Computed values

* Ba4BiI5 [Immm]: r2SCAN+rVV10 shear modulus G 9.9 GPa, modulus of elasticity 25.3 GPa, Poisson's ratio 0.28, crystal density 4.79 g cm⁻³, hydrostatic bulk modulus 19.2 GPa, Ranganathan–Ostoja-Starzewski anisotropy index 1.5
* Cr3Ni [Cmmm]: r2SCAN meta-GGA bare plasma frequency ω_pl 2.76 eV, root-mean-square Fermi velocity 2.23 ×10⁵ m/s, resistivity–mean free path product (ρλ) 16.3 ×10⁻¹⁶ Ω m², lowest plasma frequency ω_p 2.29 eV, largest principal plasma frequency 3.31 eV, resistivity–mean free path product along the best axis 11.4 ×10⁻¹⁶ Ω m²
* Tl2NaRbBr8 [I-4, No. 82]: r2SCAN+SOC valence-band spin splitting 0.00 meV, spin splitting of the conduction band 0.00 meV
* C2H6NaO3PSe [P21/c]: r2SCAN+rVV10 volume per atom 11.2 Å^3/atom [lab value: volume = 12.17 Å³/atom (233 K, diffraction)]
* MgCaK2Br6 [P2_1/c, No. 14]: r2SCAN+rVV10 effective mass of electrons along the crystallographic b axis 0.33 m_0, electron effective mass along a direction 10° from the reciprocal axis c* 0.36 m_0, electron effective mass at 10° from the a axis 0.37 m_0
* Ce4FeO10 [P2/c]: r2SCAN meta-GGA Curie–Weiss temperature -408 K, magnon band width 88 meV, maximum magnon velocity 35 km s⁻¹
* Co4ZrB4 [P4_2/n, No. 86]: r2SCAN meta-GGA occupation n_4d per Zr atom 2.9, centroid of the occupied Zr 4d PDOS (E_F = 0) -3.34 eV, occupation n_3d per Co atom 7.8, centroid of the occupied Co 3d PDOS (E_F = 0) -2.62 eV, occupation n_2p per B atom 2.7, centroid of the occupied B 2p PDOS (E_F = 0) -4.86 eV
* SrY3In2 [Pmc21]: r2SCAN meta-GGA magnetic moment per atom 0.00 μB per atom
* MgCa2BaSe4 [Cmcm, No. 63]: r2SCAN+rVV10 electron effective mass along a 0.30 m_0, effective mass of electrons along the crystallographic b axis 0.53 m_0, electron m* (∥ c) 0.71 m_0
* Sn2InBiTe5 [Cmc2_1, No. 36]: r2SCAN+rVV10 electron m* (∥ c) 0.16 m_0, electron effective mass along a 0.44 m_0, effective mass of electrons along the crystallographic b axis 7.1 m_0
* ScLiCsBr5 [C2/c, No. 15]: r2SCAN+rVV10 electron m* (∥ c) 1.1 m_0, effective electron mass along a* 15 m_0, effective mass of electrons along the crystallographic b axis 37 m_0
* SnIn2Y [I-4m2, No. 119]: r2SCAN meta-GGA main component V_zz of the EFG tensor at Y -0.81 ×10²¹ V/m², asymmetry parameter of the electric field gradient at Y 0.00, main component V_zz of the EFG tensor at Sn -7.86 ×10²¹ V/m², asymmetry parameter of the electric field gradient at Sn 0.00